Computed values

PBEsol run on MnCoNi6 (space group P4/mmm), -1% uniaxial strain along [110] finished: computed energy band gap = 0.00 eV
r²SCAN+D3(BJ) run on Au2ZnSiH8 (space group P3m1) (remark: doubtful) finished: electronic density of states near the Fermi level (within about 0.4 eV) = 0.131 states/eV per atom
WC run on Pb2ZrSnO6 (space group Fm-3m) finished: computed lowest direct band-gap energy E_dir = 2.440 eV
PBEsol run on chalcopyrite AgInS2, (110) plane strained biaxially by -2% (remark: without LO-TO splitting) finished: highest phonon wavenumber at q = 0 (without LO–TO splitting) = 320 1/cm
PBE run on RbO4I (space group F-43m, no. 216) finished: volume = 26.0 Å³ per atom; vs observed: RbO4I (I41/a): volume 19.04 Å³/atom (diffraction)
PET-OMat-S+D3(BJ) (machine-learned potential) run on In2ScAlO6 (indium scandium aluminum oxide) (space group Cm, no. 8), -1% [100] uniaxial strain finished: volume = 11.9 Å³ per atom
PBE run on Sr2TiSnO6 (strontium titanium tin oxide) (space group I4/m, no. 87), +2% [001] uniaxial strain finished: strain energy per atom = 3.259 meV per atom, uniaxial stress (tension positive) = 4.078 GPa
MACE-MPA-0+D3(BJ) (machine-learned potential) run on Y3TaO7 (yttrium tantalum oxide) (space group Cmmm, no. 65) finished: enthalpy of formation = -3.59 eV per atom
EAM (force field) run on Ni2Cu3 (space group C2/m) finished: bulk modulus K = 155 GPa
PBE0@PBE run on RbAuSe (rubidium gold selenide) (space group Cmcm, no. 63), under +3% shear between [001] and [010] finished: computed lowest direct band-gap energy E_dir = 3.515 eV
RPBE run on WN (tungsten nitride) (space group P63/mmc, no. 194) (remark: doubtful: it includes the strain energy of another functional's geometry) finished: energy relative to the P63mc phase = -3.35 meV per atom
PBE+U run on AgCu2VO4 (silver copper vanadium oxide) (space group C2/c, no. 15) finished: highest spin magnetic moment among all atomic sites = 0.000 Bohr magnetons